SevenNet-0 (machine-learned potential) run on α-cesium tin iodide (Pm-3m) finished: volume = 49.5 Å³/atom; vs expt.: CsSnI3 (Pnma): volume = 43.59 Å³/atom (300 K, diffraction)
DFT-LDA run on L12 Ni3Fe finished: density of states within about 0.2 eV of the Fermi energy = 0.822 states/eV per atom, Fermi-surface average of v_F = 2.894 10⁵ m/s, spin polarisation in the vicinity of the Fermi level = -61.15 %, G_Hill = 115.0 GPa, Hill Young's modulus E_H = 298.9 GPa, C11 = 345.6 GPa; vs expt.: C11 = 246 GPa (298 K)
GGA-PBEsol run on MoCoNiSi6 (P3m1), pressure: 4.5 GPa finished: density of states within about 0.2 eV of the Fermi energy = 0.300 states/eV per atom
GGA-PBEsol run on Co3PtNi3 (R3m), +1% uniaxial strain along [0001] finished: cell parameter a = 2.536 Å, lattice parameter c = 42.87 Å, crystal density = 11.44 g/cm³, average nearest-neighbor distance = 2.464 Å, minimum first-shell coordination distance d_min of Ni = 2.444 Å, maximum first-shell Ni–neighbour separation r_max = 2.662 Å
LDA (VWN) run on MnIrSi (Pnma) finished: density of states within about 0.4 eV of the Fermi energy = 0.625 states/eV per atom, spin polarisation in the vicinity of the Fermi level = -18.54 %, maximum atom-resolved spin moment = 3.101 μB; vs expt.: ordered moment = 3.8 μB (for Mn, non-collinear cycloidal magnetic structure, neutron scattering)
PBE+D3 run on LiAgIn2Se4 (I-4) finished: C13 = 37.80 GPa, C33 = 54.63 GPa, C44 = 19.61 GPa
PET-OMat-S (machine-learned potential) run on Th2Sb2TeSe (P21/m), pressure: 3 GPa finished: volume = 27.4 Å³/atom
DFT-LDA run on cubic perovskite sodium antimonate finished: lowest q = 0 optical phonon frequency ν_opt (minus sign if imaginary) = 58.99 cm-1